Experiment gives NiSc (Pm-3m) a volume of 15.94 Å³/atom (diffraction).
Task: estimate the GGA-PBEsol result for NiSc [Pm-3m, No. 221].
Answer: volume 15.2 Å^3/atom

Q: What does PET-OMat-S (machine-learned potential) give for Si$_{3}$Y$_{4}$Zn [P4/mmm, No. 123] (remark: without LO-TO splitting)?
A: The top zone-centre optical mode is 279 cm^-1.

In the lab, unstrained ZnSiO3 (C2/c) shows a volume of 11.05 Å³/atom (diffraction).
Q: What does HSE06 give for ilmenite-type zinc metasilicate [R-3, No. 148] ([1-100] axis strained uniaxially by -2.25%)?
A: The volume is 8.9 Å^3/atom.

When In2O3 (Pbcn) is measured, a = 7.929, b = 5.482, c = 5.59 Å (powder, on the paper's own axes). When unstrained In2O3 (bcc, Ia-3) is measured, the density is 7.18 g/cm³.
Task: estimate the r²SCAN result for Rh2O3(II)-type indium oxide ((001)-plane biaxial strain: +3%).
Answer: unit-cell parameter a 8.214 angstrom, b-axis lattice constant 5.682 angstrom, c 5.467 angstrom, density 7.228 g/cm3, mean nearest-neighbour distance 2.156 angstrom and minimum first-shell distance around O 2.134 angstrom

Task: estimate the GW (G0W0@PBE) result for Br$_{4}$ClGa$_{2}$I [P1, No. 1].
Answer: calculated E$_{g}$^dir 3.765 eV

Task: estimate the N12 result for AsGa$_{4}$Sb$_{3}$ [P3m1, No. 156].
Answer: mean density of states in a window of roughly ±0.2 eV centred on E$_{F}$ 0.035 states/eV per atom

Task: estimate the r²SCAN result for MgCdSSe [Pmm2].
Answer: bulk modulus K 56 GPa

Task: estimate the SevenNet-0 (machine-learned potential) result for AsIn$_{6}$P$_{4}$Sb [Cm, No. 8] ((010)-plane biaxial strain: +3%) (remark: without LO-TO splitting).
Answer: top zone-centre optical mode 285 cm^-1

Q: What does PET-OMAD-S (machine-learned potential) give for AlInN$_{4}$Sc$_{2}$ [P3m1, No. 156]?
A: The volume is 13.5 Å^3/atom.

Task: estimate the GGA-PBEsol result for Cs$_{2}$S$_{3}$TeY$_{2}$ [P3m1, No. 156].
Answer: harmonic mean of the directional hole effective masses 0.439 m₀, G$_{Hill}$ 24.12 GPa, Hill Young's modulus E$_{H}$ 60.49 GPa, elastic constant C$_{11}$ 71.38 GPa and elastic constant C$_{12}$ 24.83 GPa

Q: What does GGA-PBEsol give for As$_{2}$Ga$_{6}$PSb$_{3}$ [P3m1, No. 156]?
A: The softest optical mode frequency at q = 0 (negative if unstable) is 31.85 cm^-1, the direction-averaged lattice contribution to the thermal conductivity at 300 K is 15.46 W m-1 K-1, the basal-plane (⊥ c) lattice thermal conductivity at T = 300 K is 17.35 W m-1 K-1 and the mean κ$_{lat}$ of the monoisotopic crystal at T = 300 K is 15.73 W m-1 K-1.

Q: What does MS1 give for NaIrTe2 [P63/mmc] (+1.5% biaxial strain in the (0001) plane, other dimensions held)?
A: The calculated energy gap is 0.51 eV.

Q: What does GGA-PBEsol give for Al$_{2}$NbPt [P4/mmm, No. 123]?
A: The volume is 15.3 Å^3/atom.

Q: What does r²SCAN give for AlCdGaSc [Pmmm, No. 47]?
A: The softest optical mode frequency at q = 0 (negative if unstable) is 104.0 cm^-1.

Task: estimate the HSE06 result for CoIrNbRu [Pmmm, No. 47] (at a pressure of 1.5 GPa).
Answer: softest optical mode frequency at q = 0 (negative if unstable) 154.2 cm^-1

Task: estimate the vdW-DF-C09 result for AgCuIn2Bi2 [F222].
Answer: volume 23.6 Å^3/atom